At the r²SCAN level, MnRhZn6 (P-6m2) shows a worst-axis ρ0λ of 18.1 ×10⁻¹⁶ Ω m² and a spin polarization of the current of 70 %.
According to r2SCAN+rVV10, Rb2NaLiO2 (Ibam) has an electron m* (∥ b) of 0.38 m0, an electron effective mass along the a axis of 0.39 m0 and an effective electron mass in the c direction of 0.43 m0.
At the r²SCAN level, monoclinic Ga₄Zn₂Ti₃ (#12) shows a first-neighbor distance r(Zn–Ga) of 2.40 Å and a first-neighbor distance r(Ti–Ga) of 2.81 Å.
According to r²SCAN, YB6 (Pm-3m) has a wavelength of the dip in reflectivity of 620 nm and a R at the reflectance dip of 5 %.
According to r2SCAN+U, Mg6MnCrO8 (P4/mmm) has a ΔEf of -2.7 eV per atom.
At the r²SCAN level, Sr2PuRuO6 (P21/c) shows a magnetic moment of 0.2 μ_B/atom.
At the r²SCAN level, tetragonal Sn₃ZnBa (#107) shows a G-modulus of 16.7 GPa, an E of 44.6 GPa, a Poisson's ratio of 0.34, a mass density of 6.47 g/cm^3, a B of 45.9 GPa and a Ranganathan–Ostoja-Starzewski anisotropy index of 2.1.
According to r2SCAN+rVV10, monoclinic Sn₇F₁₆ (#15) has an elastic tensor component C44 of 16.7 GPa, an elastic tensor component C55 of 22.4 GPa, an elastic tensor component C66 of 6.4 GPa, an elastic tensor component C15 of -2.9 GPa, an elastic tensor component C25 of 4.1 GPa and an elastic tensor component C35 of 2.7 GPa.
At the r2SCAN+rVV10 level, monoclinic RuTlCl₆ (#15) shows an energy above the convex hull of 22 meV atom⁻¹, an energy of cohesion of 3.00 eV per atom, a mass density of 4.18 g/cm^3 and an energy of formation including the spin-orbit interaction of -0.863 eV per atom.
According to r²SCAN, tetragonal CrW₂V (#123) has a DOS at EF with SOC of 0.43 per eV per atom and a cohesive energy Ec including the spin-orbit interaction of 5.81 eV per atom.
According to r²SCAN, hexagonal AlZn₂Ni (#194) has a Re εr at 633 nm wavelength of 5.0 and an ε2 at 633 nm of 14.
According to r²SCAN, rhombohedral Sn₂₁O₂₀H₁₄Cl₁₆ (#155) has an in-plane (ab) hole effective mass of 20 m0 and a c-axis hole effective mass of 15 m0.
According to r²SCAN, Ca3Pd6PtB2 (R-3m) has a reflectance at 450 nm of 51 %, a reflectance at 550 nm of 59 %, a reflectance at 633 nm of 58 % and a reflectance at 650 nm of 59 %.
According to r2SCAN+rVV10, CrVTe4 (C2/m) has a magnetization of 0.29 T and a spin polarization of the density of states at the Fermi level of 37 %.
According to r2SCAN+rVV10, BaZnSn2S6 (C2/c) has a volume of 26 Å^3/atom.
According to r2SCAN shifted to the HSE06 gap, monoclinic IrCd₂K₂O₆ (#12) has a RI (long-wavelength limit) of 2.51, a clamped-ion dielectric permittivity ε(∞) of 6.29, an index of refraction at 589 nm of 3.30, a long-wavelength Δn of 0.757, a birefringence at 589 nm of 1.672 and an E_onset (direct absorption, α = 1/μm) of 1.64 eV.
According to r2SCAN+U shifted to the HSE06 gap, Sr4Ni3O9 (P321) has an E_onset (direct absorption, α = 1/μm) of 2.89 eV, a computed absorption onset relative to the band gap of 0.12 eV, an E_onset (direct absorption, α = 10/μm) of 3.16 eV, an α_direct at λ = 589 nm of 0.00 per μm and an ideal PCE at 0.5 μm absorber thickness (direct transitions only) of 5.7 %.
In experiments on Ca3GeO (Imma), the optical gap is 0.8 eV (from a Tauc plot for a direct gap, at room temperature, by diffuse reflectance, on a pressed powder). At the HSE level, orthorhombic inverse perovskite Ca₃GeO (#62) shows a computed bandgap energy of 0.7 eV.
At the r2SCAN+U shifted to the HSE06 gap level, monoclinic MnZnPr₂O₆ (#12) (remark: 4f levels left out) shows an E_onset (direct absorption, α = 1/μm) of 3.67 eV, a computed absorption onset relative to the band gap of 0.20 eV, an E_onset (direct absorption, α = 10/μm) of 3.91 eV, an α_direct at λ = 589 nm of 0.00 per μm and an ideal PCE at 0.5 μm absorber thickness (direct transitions only) of 0.6 %.
At the r²SCAN level, monoclinic GaZnSr (#12) shows an electric field gradient (EFG) Vzz at strontium nuclei of 2.96 ×10²¹ V/m², an electric field gradient asymmetry η at the strontium nucleus of 0.06, an abs(CQ) for Sr of 21.8 MHz, a highest-frequency Sr NQR line of 3.64 MHz, an electric field gradient (EFG) Vzz at zinc nuclei of 3.90 ×10²¹ V/m² and an electric field gradient asymmetry η at the zinc nucleus of 0.29.
According to r²SCAN, trigonal silver lanthanum molybdate (LaAgMo₂O₈) (#164) has an electron occupation of the 4d subshell per silver atom of 9.9, an Ag 4d-band center vs. VBM (occupied states) of -0.99 eV, an electron occupation of the 5d subshell per lanthanum atom of 1.0, a La 5d-band center vs. VBM (occupied states) of -3.40 eV, an electron occupation of the 4f subshell per lanthanum atom of 0.2 and a La 4f-band center vs. VBM (occupied states) of -2.35 eV.
At the r²SCAN level, hexagonal Al₃Ir₂RhHf₃ (#189) shows an average Hf Bader charge of 1.70 e, an average Rh Bader charge of -3.41 e, an average Ir Bader charge of -3.14 e and an average Al Bader charge of 1.54 e.
According to r2SCAN+rVV10, monoclinic C₁₀H₈CaF₄O₆ (#15) has an electron occupation of the 1s subshell per hydrogen atom of 0.7, a H 1s-band center vs. VBM (occupied states) of -5.71 eV, an electron occupation of the 2p subshell per carbon atom of 2.4, a C 2p-band center vs. VBM (occupied states) of -5.32 eV, an electron occupation of the 2p subshell per oxygen atom of 4.8 and an O 2p-band center vs. VBM (occupied states) of -3.06 eV.
According to r²SCAN, the 193Ir Mössbauer spectrum of HfZr2IrAu2In3 (Amm2) has an isomer shift (IS) at the Ir site relative to Ir metal of 0.70 mm/s.